Calculated properties

crystal, space group, case, experiment, method, result
Mo2N3Ti, P63/mmc, -, -, GGA-PBE, lowest optical phonon frequency at Γ (imaginary shown as negative) 97.96 cm^-1
Li4FeF7, F-43m, -, -, SevenNet-0 (machine-learned potential), lowest optical phonon frequency at Γ (imaginary shown as negative) 80.04 cm^-1
AlMgSi, P4/nmm, -, -, rev-vdW-DF2, lowest optical phonon frequency at Γ (imaginary shown as negative) 120.8 cm^-1
CdSSeZn, R3m, -, -, GGA-PBEsol, lowest optical phonon frequency at Γ (imaginary shown as negative) 44.63 cm^-1
HT-CoLiO2, -, -, -, vdW-DF-cx, lowest optical phonon frequency at Γ (imaginary shown as negative) 278.9 cm^-1
Cd2IP, R3m, biaxially strained by -1% in the (0001) plane, -, DFT-LDA, lowest optical phonon frequency at Γ (imaginary shown as negative) 30.22 cm^-1
LiRhSc2, Fm-3m, -, -, SevenNet-0 (machine-learned potential), lowest optical phonon frequency at Γ (imaginary shown as negative) 45.66 cm^-1
ZrTiNb4N6, C2, -, -, PET-OMAD-S (machine-learned potential), lowest optical phonon frequency at Γ (imaginary shown as negative) -111.8 cm^-1
CoCuNiRu, F-43m, -, -, PET-OMat-S (machine-learned potential), lowest optical phonon frequency at Γ (imaginary shown as negative) 176.0 cm^-1
AlO4Ta, I-4m2, -, -, GGA-PBEsol, lowest optical phonon frequency at Γ (imaginary shown as negative) 173.1 cm^-1
CuPt-ordered GaInSb2, -, -, -, r2SCAN meta-GGA, lowest optical phonon frequency at Γ (imaginary shown as negative) 43.88 cm^-1
H2FeO2, -, "sheet, +1% biaxial strain in its plane", -, WC, lowest optical phonon frequency at Γ (imaginary shown as negative) 244.5 cm^-1
Ba2O6SnZr, P4/mmm, -, -, rigid-ion Morse (force field), lowest optical phonon frequency at Γ (imaginary shown as negative) 96.55 cm^-1
Al2GaN3, P3m1, biaxially strained by +1% in the (11-20) plane, "Al2GaN3 (alloy, P63mc): refractive index 2.176 (film, in the basal plane, prism coupling at 632.8 nm)", GGA-PBEsol, lowest optical phonon frequency at Γ (imaginary shown as negative) 144.2 cm^-1; average high-frequency dielectric constant 5.031; long-wavelength refractive index n∞ averaged over polarisation directions 2.243
Al4C5HfZr, R3m, -, -, GGA-PBE, lowest optical phonon frequency at Γ (imaginary shown as negative) 98.87 cm^-1
Pb2HfTiO6, P4mm, +0.75% biaxial strain in the (100) plane, -, GGA-PBE, lowest optical phonon frequency at Γ (imaginary shown as negative) 40.41 cm^-1; average high-frequency dielectric constant 6.206; long-wavelength refractive index n∞ averaged over polarisation directions 2.491